First-principles data

| Compound | Space group | Case | Theory | Remark | Result | experimental value |
|---|---|---|---|---|---|---|
| SnSi4C5 | I-4 | - | hybrid DFT (HSE06) | - | computed min. direct gap 2.996 eV | - |
| NaLi3TiS4 | P-43m | - | GW (G₀W₀@HSE06) | - | computed min. direct gap 5.433 eV | - |
| tetragonal Na₂Mg₂PAs | P4mm, No. 99 | - | LDA (VWN) | - | computed min. direct gap 1.181 eV | - |
| trigonal SnZn₃Se₃Te | P3m1, No. 156 | - | HISS | - | computed min. direct gap 1.701 eV; directionally averaged hole effective mass (harmonic mean) 0.313 mₑ | - |
| trigonal CsK₂ScP₂O₈ | P-3m1, No. 164 | uniaxial strain ∥ [11-20]: +2.4%, transverse dimensions constant | DFT (r2SCAN) | - | computed min. direct gap 4.657 eV | - |
| MgZnO2 | R3m | -1.5% uniaxial strain along [11-20] | SCAN | - | computed min. direct gap 2.119 eV | MgZnO2 (alloy, P63mc): band gap = 4.5 eV (film) |
| rhombohedral Ti₂PtNiGe₂ | R3m, No. 160 | [0001] axis strained uniaxially by +1% | DD-r²SCANH | - | computed min. direct gap 1.553 eV | - |
| tetragonal ScSbSe | I4/mmm, No. 139 | - | hybrid DFT (HSE06) | doubtful | computed min. direct gap 0.745 eV | - |